Task: estimate the PET-MAD-S 1.6 (machine-learned potential) result for LiBeAs in P63/mmc, No. 194.
Answer: bulk modulus B_0 54 GPa

Task: estimate the PET-OMat-S (machine-learned potential) result for Fe3CoPdAu in Amm2, No. 38.
Answer: bulk modulus B_0 128 GPa

When Fe (Im-3m) is measured, the bulk modulus is 168.3 GPa (isothermal).
Task: estimate the rev-vdW-DF2 result for iron in Fm-3m, No. 225 (remark: doubtful).
Answer: bulk modulus B_0 300 GPa

Measurements on Zn2SnO4 (Fd-3m) find a bulk modulus of 150 GPa (inverse cubic spinel, 300 K, high-pressure synchrotron powder XRD).
Task: estimate the DFT (PBE) result for normal spinel Zn2SnO4 in Fd-3m.
Answer: bulk modulus B_0 150 GPa